First-principles data

With r2SCAN, we obtain for Cu4InSn2Sb (Pmm2, no. 25) a formation energy per atom of 0.08 eV/atom.

With r2SCAN+D3(BJ), we obtain for C8H12Cl4N4O2V2 (P-1) a volume per atom of 12.9 Å^3/atom. When C8H12Cl4N4O2V2 (P-1) is measured, the volume is 13.76 Å³/atom (120 K, diffraction).

Calculations on PbSi4 (Imm2, no. 44) with LDA yield a theoretical E_gap of 0.00 eV.

Calculations on ordered InAs0.875Sb0.125 (P-4m2, no. 115) ((001) in-plane biaxial strain of +2.4%) with HSE12 yield a volume per atom of 29.6 Å^3/atom.

With r2SCAN, we obtain for Na2InAlTe4 (I-4, no. 82) an average electron effective mass of 0.27 m₀.

Calculations on LaSb (P4/mmm) with PBEsol yield a volume per atom of 29.0 Å^3/atom. Experiment gives LaSb (Fm-3m) a volume of 34.35 Å³/atom (diffraction).

Calculations on C4H5N3S (P-1, no. 2) with HSE06+D3(BJ) yield a formation energy per atom of -0.03 eV/atom.

Calculations on SiNH6F (R3m, no. 160) (at 0.5 GPa) with rev-vdW-DF2 yield a volume per atom of 9.9 Å^3/atom.

Calculations on RbHg2InTe4 (I222, no. 23) with r2SCAN yield a volume per atom of 39.8 Å^3/atom.

With MACE-MPA-0 (machine-learned potential), we obtain for Hf3Ge4 (Cmcm, no. 63) a Hill shear modulus of 69.90 GPa, a polycrystalline Young's modulus (Hill) of 177.0 GPa, a Poisson's ratio (Hill) of 0.266, a longitudinal sound velocity vl (polycrystalline) of 4.523 km s⁻¹, an aggregate shear-wave velocity VS of 2.553 km s⁻¹ and a Debye temperature ΘD from the average sound velocity of 321.0 K.

With rev-vdW-DF2, we obtain for GaB5N4P2 (P-6m2, no. 187) an average electron effective mass of 0.42 m₀.

With BLYP, we obtain for MnP-type iridium monosilicide ((001) in-plane biaxial strain of +1.5%) a density of states within about 0.2 eV of the Fermi energy of 0.476 states/eV per atom.

With r2SCAN, we obtain for MoW2Al6 (C222) a density of states within about 0.2 eV of the Fermi energy of 0.668 states/eV per atom.

Calculations on Zr2PdAuGa2 (P3m1, no. 156) (P3m1 configuration, 25% heteroatomic pairs) with PET-OMAD-S (machine-learned potential) yield an aggregate shear-wave velocity VS of 1.949 km s⁻¹ and a Debye temperature ΘD from the average sound velocity of 252.0 K.

Calculations on MoPt5Cu4 (P4/mmm, no. 123) ((001) in-plane biaxial strain of -1%) with PBEsol yield a density of states within about 0.2 eV of the Fermi energy of 0.770 states/eV per atom, an E_strain of 2.305 meV/atom and a ⟨σ∥⟩ (tension positive) of -2.635 GPa.

Calculations on Bi2CN2O2 (P-3m1, no. 164) ((10-10) in-plane biaxial strain of -2.4%) with HSE06 yield a theoretical E_gap of 2.76 eV.

With HSE06, we obtain for ilmenite-type zinc metasilicate (R-3, no. 148) (+3.6% strain along [0001], no Poisson relaxation) a theoretical E_gap of 5.38 eV.

Calculations on L12 PtNi3 (Pm-3m, no. 221) (ferromagnetic (111) sheets with alternating magnetization) with HSEsol yield a magnetic moment per atom of 0.00 Bohr magnetons per atom. Measurements on PtNi3 (Cu3Au type (L1_2), ordered, Pm-3m) find a saturation moment per atom of 0.38 μB (annealed, ordered; extrapolated to 0 K).

Calculations on W5Al2C3 (R-3m, no. 166) with r2SCAN yield a lattice parameter along the a axis of 3.023 Å, a lattice constant c of 48.43 Å, a D_calc of 13.12 g cm⁻³, an average nearest-neighbor distance ⟨dNN⟩ of 2.252 Å, a shortest C–neighbor distance in the first coordination shell of 2.103 Å and a maximum first-shell bond length around carbon of 2.181 Å.

With PET-MAD-S 1.6 (machine-learned potential), we obtain for Zr2Ti4GeAs2 (Amm2, no. 38) (+3% biaxial (001) strain at constant perpendicular cell length) an E_strain of 27.22 meV/atom and a ⟨σ∥⟩ (tension positive) of 7.708 GPa.

Calculations on zinc-blende Si0.5Sn0.5 ((111) in-plane biaxial strain of -0.75%) with GLLB-SC yield a theoretical lowest direct bandgap of 1.270 eV.

With vdW-DF-cx, we obtain for ScPt2Cd (P4/mmm, no. 123) a formation energy per atom of -0.91 eV/atom.

Calculations on krypton (Fm-3m, no. 225) ((111) in-plane biaxial strain of +1%) with MACE-MPA-0+D3(BJ) (machine-learned potential) yield an E_strain of 0.139 meV/atom and a ⟨σ∥⟩ (tension positive) of 0.040 GPa.

Calculations on Ti5Co6Ni (Immm, no. 71) with SCAN (remark: doubtful: it includes the strain energy of another functional's geometry) yield a formation energy per atom of -0.34 eV/atom.